{"formula": "CuPt-ordered InGaSb2", "sg": "R3m", "xc": "GGA-PBE", "lowest optical phonon at the zone centre (negative if imaginary) [cm⁻¹]": 36.21}
{"formula": "CoGePdSi", "sg": "Pmm2, No. 25", "xc": "PET-OMat-S (machine-learned potential)", "lowest optical phonon at the zone centre (negative if imaginary) [cm⁻¹]": 131.2}
{"formula": "InN2Sc", "sg": "P-6m2, No. 187", "xc": "GGA-PBEsol", "lowest optical phonon at the zone centre (negative if imaginary) [cm⁻¹]": 165.0}
{"formula": "titanium dioxide", "sg": "Fd-3m, No. 227", "xc": "GGA-PBEsol", "lowest optical phonon at the zone centre (negative if imaginary) [cm⁻¹]": 33.68, "mean electronic relative permittivity": 3.207, "long-wavelength refractive index (mean over directions)": 1.791, "birefringence (extraordinary less ordinary index)": 0.000, "observed": "TiO2 (P42/mnm): electronic permittivity = 6.34 (average over crystal directions); TiO2 (phase not stated): refractive index = 2.71; TiO2 (rutile, P42/mnm): size of the birefringence = 0.287 (at 589 nm)"}
{"formula": "Ge2In2O5", "sg": "P-3m1, No. 164", "xc": "rVV10", "lowest optical phonon at the zone centre (negative if imaginary) [cm⁻¹]": -183.6}
{"formula": "hexagonal mercuric oxide", "case": "biaxial ε∥ = +1.5%, (0001) plane", "xc": "LDA", "lowest optical phonon at the zone centre (negative if imaginary) [cm⁻¹]": 37.55}
{"formula": "Cd3Te4Zn", "sg": "P-43m, No. 215", "xc": "LDA", "lowest optical phonon at the zone centre (negative if imaginary) [cm⁻¹]": 38.88}
{"formula": "cubic antiperovskite INa3O", "case": "biaxial ε∥ = -1.2%, (001) plane", "xc": "GGA-PBE", "lowest optical phonon at the zone centre (negative if imaginary) [cm⁻¹]": 96.91, "mean electronic relative permittivity": 3.671, "long-wavelength refractive index (mean over directions)": 1.916, "birefringence (extraordinary less ordinary index)": 0.008}
{"formula": "matlockite (ClFPb)", "sg": "P4/nmm, No. 129", "xc": "r²SCAN", "lowest optical phonon at the zone centre (negative if imaginary) [cm⁻¹]": 42.74, "mean electronic relative permittivity": 4.288, "long-wavelength refractive index (mean over directions)": 2.071, "birefringence (extraordinary less ordinary index)": -0.127, "observed": "refractive index = 2.1 (matlockite, at 589 nm)"}
{"formula": "molybdenum diselenide", "case": "freestanding sheet, +0.5% in-plane biaxial strain", "xc": "RPBE", "lowest optical phonon at the zone centre (negative if imaginary) [cm⁻¹]": 152.1}
{"formula": "In2SeS", "sg": "P3m1", "case": "at 6 GPa", "xc": "PET-OMAD-S+D3(BJ) (machine-learned potential)", "lowest optical phonon at the zone centre (negative if imaginary) [cm⁻¹]": 24.92}
{"formula": "Ge2ZrSnO6", "sg": "R3m", "case": "at 3 GPa", "xc": "GGA-PBEsol", "lowest optical phonon at the zone centre (negative if imaginary) [cm⁻¹]": 65.55, "mean electronic relative permittivity": 4.991, "long-wavelength refractive index (mean over directions)": 2.234, "birefringence (extraordinary less ordinary index)": -0.066}